DFT results

## SrThBr6 (space group R-3), biaxial ε_∥ = +2%, (0001) plane
DFT (r2SCAN) results
volume: 38.9 Å³ per atom

## Ti5Ta (space group P-62m)
HISS results
volume: 17.3 Å³ per atom

## TiNbCu2Si4 (space group P4mm)
DFT (r2SCAN) results
volume: 13.8 Å³ per atom

## Ti2WCu (space group Fm-3m)
DFT (r2SCAN) results
volume: 15.0 Å³ per atom

## NbWMo2 (space group F-43m)
DFT (LDA) results
volume: 15.7 Å³ per atom

## CuGa3Bi2Te2 (space group P-4m2)
r2SCAN+rVV10 results
volume: 29.2 Å³ per atom

## NbMo2 (space group Cmme)
DFT-PBEsol results
volume: 16.0 Å³ per atom

## Li6TeO6 (lithium orthotellurate) (space group R-3)
DFT (r2SCAN) results
volume: 8.8 Å³ per atom
observed: volume = 9.69 Å³/atom (diffraction)

## Ga2B2N2SbAs (space group Cm)
hybrid DFT (HSE06) results
volume: 13.8 Å³ per atom

## ZrNb4VN6 (space group R3)
DFT-PBEsol results
volume: 10.3 Å³ per atom

## KZn2BO3Cl2 (space group R32), biaxial ε_∥ = -0.75%, (0001) plane
DFT-PBEsol results
volume: 20.4 Å³ per atom

## Ti2ZrS3Se3 (space group P3m1), at 2 gigapascals
r2SCAN+D3(BJ) results
volume: 20.6 Å³ per atom

## V3Ru (space group Immm)
MS0 results
volume: 13.2 Å³ per atom

## Zn2HfO4 (space group C2/m), biaxial ε_∥ = -0.5%, (010) plane
DFT-PBEsol results
volume: 12.6 Å³ per atom

## Cd2Zn2S3Te (space group R3m), -2% biaxial strain in the (0001) plane
MACE-MPA-0 (machine-learned potential) results
volume: 24.6 Å³ per atom

## Na2CdZn3AlGaS8 (space group P1)
optPBE-vdW results
volume: 22.7 Å³ per atom

## Au2Cd3 (space group P-3m1)
HSE03 results
volume: 21.6 Å³ per atom

## Mg2SiO4 (magnesium orthosilicate) (space group P-3m1), +1.2% uniaxial deformation along [11-20]
DFT (r2SCAN) results
volume: 10.5 Å³ per atom
observed: unstrained Mg2SiO4 (Pnma): volume = 10.34 Å³/atom (diffraction)

## V2Se3 (space group R-3c)
DFT (r2SCAN) results
remark: not the ground state; doubtful
volume: 18.5 Å³ per atom

## YLaAl2O6 (space group R-3)
SevenNet-l3i5 (machine-learned potential) results
volume: 14.0 Å³ per atom

## In2GaAlP4 (space group P3m1)
PET-OMAD-S (machine-learned potential) results
volume: 22.8 Å³ per atom

## TaRh2Al (space group P4/mmm)
SCAN+rVV10 results
volume: 14.1 Å³ per atom

## MnSn2 (manganese distannide) (space group P4/mmm)
DFT (r2SCAN) results
remark: not the ground state
volume: 24.0 Å³ per atom
observed: MnSn2 (I4/mcm): volume = 20.13 Å³/atom (diffraction)

## Ba2SrSc (space group P4mm)
DFT (LDA) results
volume: 41.9 Å³ per atom